Simulation summary

monoclinic InGa2As3 (Cc), Cd_{In}
functional: a hydrogen-like model (on r2SCAN+rVV10's band mass)
remark: a hydrogen-like estimate
acceptor level above the VBM: 0.02 eV
distance of the deepest charge transition level from the closer band edge: 0.02 eV

orthorhombic lead pyrotantalate (Pb2Ta2O7) (Cmc21)
functional: HSE06 hybrid DFT
formation enthalpy: -2.31 eV atom⁻¹

tetragonal CALYO (CaYAlO4) (I4mm)
functional: r2SCAN+rVV10
remark: or more
largest principal effective mass of holes: 50 m0

wurtzite magnesium sulphide (P63mc)
functional: r2SCAN meta-GGA
magnetization M: 0.00 μB per atom

monoclinic Co7Ga3 (C2/m), Ne_{i}
functional: r2SCAN meta-GGA
binding energy of an extra neon atom to the host lattice: -7.37 eV
V(host + one Ne atom) − V(host): 21.1 Å^3
M_tot(host cell + one Ne atom) − M_tot(host cell): 1.01 μ_B

monoclinic Li3ScI6 (C2)
functional: r2SCAN+rVV10
incompressibility: 17 GPa

orthorhombic Sc3S (Cmcm)
functional: r2SCAN+rVV10
modulus of elasticity in shear: 52 GPa
modulus of elasticity in tension: 126 GPa

Hf7TiO16 (P-1)
functional: derived from HSE06, and from the study of self-trapping (r2SCAN, with the carrier's self-interaction removed), with any spin-orbit correction
calculated E_g (incl. any SOC shift) − STH level depth: 3.32 eV

monoclinic VTcOF5·4H2O (P21)
functional: r2SCAN+U+rVV10
average volume per atom: 8.8 Å³/atom

orthorhombic MnTaNbO6 (P21212)
functional: HSE06 hybrid DFT
formation enthalpy: -2.71 eV atom⁻¹

trigonal potassium dithionate (K2S2O6) (P321)
functional: r2SCAN meta-GGA
average volume per atom: 17.3 Å³/atom
measured: volume = 17.40 Å³/atom (diffraction)

orthorhombic gadolinium indate (GdInO3) (Ibca), V_{Gd}^{0}, Gd-rich
functional: r2SCAN meta-GGA
energy of formation: 12.66 eV